Simulation summary

According to PET-OMat-S (machine-learned potential), orthorhombic intermetallic Mo2AlRh in Pmm2 has a lowest zone-centre optic mode frequency (negative when imaginary) of -56.61 cm⁻¹.

At the HSE06 level, orthorhombic hafnium selenide (Hf3Se) in Cmcm shows an electronic DOS in a window of about ±0.2 eV centered on the Fermi energy of 0.419 states/eV per atom.

At the HSE06 level, tetragonal intermetallic Ba2Cu in I4/mmm (remark: without LO-TO splitting) shows a top zone-centre optical mode of 94 cm⁻¹.

At the r2SCAN level, Cd4SSe2Te in P-4m2 shows an E_form of -0.7 eV per atom.

At the SG4 level, orthorhombic In in Cmcm (remark: doubtful) shows a mean Fermi speed of 13.88 10⁵ m/s.

According to MEAM (force field), dhcp Pd in P63/mmc (-1.6% uniaxial strain along [11-20]) (remark: without LO-TO splitting) has a top zone-centre optical mode of 193 cm⁻¹.

At the PET-OMat-S (machine-learned potential) level, hexagonal ordered Al0.75Ga0.25N in P63mc shows an excess enthalpy over a mechanical mixture of P63mc AlN and P63mc GaN of 1.969 meV/atom.

At the PBEsol level, baddeleyite-type TiO2 (sheared by +4.5% between the [100] and [010] axes) (remark: without LO-TO splitting) shows a top zone-centre optical mode of 789 cm⁻¹. Measurements on unstrained TiO2 (rutile, P42/mnm) find a highest zone-centre phonon of 826 cm⁻¹ (B2g, highest Raman-active mode).

According to r2SCAN, WZ GaAs ((11-20) biaxial strain, ε = -3%) (remark: without LO-TO splitting) has a top zone-centre optical mode of 283 cm⁻¹. In experiments on GaAs (P63mc), the highest zone-centre phonon is 267 cm⁻¹ (nanostructure, Raman scattering at room temperature).

At the r2SCAN+D3(BJ) level, YBiO2I2 in P4mm (+1% biaxial strain in the (001) plane) (remark: without LO-TO splitting) shows a top zone-centre optical mode of 469 cm⁻¹.

According to PET-OMat-S (machine-learned potential), La5YAu4Ga2 in I4mm has a bulk modulus B_0 of 62 GPa.

At the SevenNet-l3i5 (machine-learned potential) level, InAl3N3P in P3m1 shows a lowest zone-centre optic mode frequency (negative when imaginary) of 78.93 cm⁻¹.

According to GW (G0W0@PBEsol), TiAs2O6H2 in P-3 (on the lattice of TiAs2O6F2) has a calculated minimum direct band gap of 5.305 eV.

At the r2SCAN+rVV10 level, WMo2STe3Se2 in Cm (+1.5% biaxial strain in the (001) plane) (remark: without LO-TO splitting) shows a top zone-centre optical mode of 369 cm⁻¹.

According to HSE06, monoclinic In2AlP2As in Cm (at 0.5 GPa) has a lattice constant a of 21.32 Å, a unit-cell parameter b of 4.110 Å, a cell parameter along the c axis of 7.119 Å, a volumetric mass density of 4.441 g cm⁻³, an average nearest-neighbour interatomic distance of 2.460 Å and a shortest In–neighbor distance in the first coordination shell of 2.518 Å.

According to WC, tetragonal intermetallic VPt in P4/mmm ((001) biaxial strain, ε = -2%) has an average volume per atom of 14 A^3/atom. In experiments on unstrained VPt (P4/mmm), the volume is 14.08 Å³/atom (diffraction).

According to HSE06, tetragonal lanthanum copper nickel phosphide (LaCuNiP2) in I-4m2 (remark: doubtful: it relaxed to a cell whose proportions differ from the given one's by over 8%; without LO-TO splitting) has a top zone-centre optical mode of 353 cm⁻¹.

According to LDA, Mg2SnGeN4 in Pmn21 (-1.5% uniaxial strain along [100]) has a calculated band gap of 1.5 eV.

At the r2SCAN+rVV10 level, rhombohedral ScGeSbS4 in R3m shows a volumetric mass density of 3.878 g cm⁻³, an average nearest-neighbour interatomic distance of 2.556 Å, a lattice constant a of 3.739 Å, a cell parameter along the c axis of 39.01 Å and a mean radius of the first coordination shell around the sulfur site of 2.646 Å.

According to PBEsol, monoclinic radium selenide (RaSe2) in C2/c (remark: doubtful) has an ε_∞ (isotropic average) of 8.330 and a mean long-wavelength refractive index of 2.886.

At the HSE06 level, cubic cesium potassium rubidium telluride (Cs4K3RbTe4) in P-43m (remark: doubtful: it includes the strain energy of another functional's geometry) shows an excess enthalpy over a mechanical mixture of F-43m CsRbTe and F-43m CsKTe of 0.402 meV/atom.

At the r2SCAN level, hexagonal Ti4AuSiC2 in P-6m2 shows a bulk resistivity at room temperature of 43 μΩ cm.

At the mBEEF level, orthorhombic titanium germanide (Ti3Ge) in Cmcm shows an E_form of -0.4 eV per atom.

According to HSE06, tetragonal CsKH2I4 in I422 (at 2 GPa) has an average volume per atom of 34 A^3/atom.

According to HSE06, orthorhombic intermetallic Sr2Au3Ga in Pmm2 has a bulk modulus B_0 of 46 GPa.

According to HSE06, trigonal CsLiGeF6 in P312 (biaxially strained by +3% in the (0001) plane, cell otherwise fixed) has a calculated minimum direct band gap of 8.416 eV, an energy difference ΔE with respect to the unstrained lattice of 5.349 meV/atom and an average in-plane stress (tensile positive) of 1.548 GPa.

According to PBEsol, tetragonal intermetallic SrMg2ZnGa in I4mm has a lowest zone-centre optic mode frequency (negative when imaginary) of 96.96 cm⁻¹.

According to HSE06+D3, YVS4 in P-1 (at 2 GPa) has a lowest zone-centre optic mode frequency (negative when imaginary) of 83.57 cm⁻¹.

At the PBEsol level, orthorhombic Ge3S2Se in Cmcm shows an E_form of -0.3 eV per atom.

According to PBEsol, hexagonal sodium copper fluoride (NaCuF2) in P63/mmc has an electronic DOS in a window of about ±0.2 eV centered on the Fermi energy of 1.578 states/eV per atom.

According to LDA, La2Ru2SiGe in Imma has an electronic DOS in a window of about ±0.4 eV centered on the Fermi energy of 0.701 states/eV per atom.

According to PBEsol, monoclinic Al2SSeTe in Cm has a lowest zone-centre optic mode frequency (negative when imaginary) of 51.36 cm⁻¹.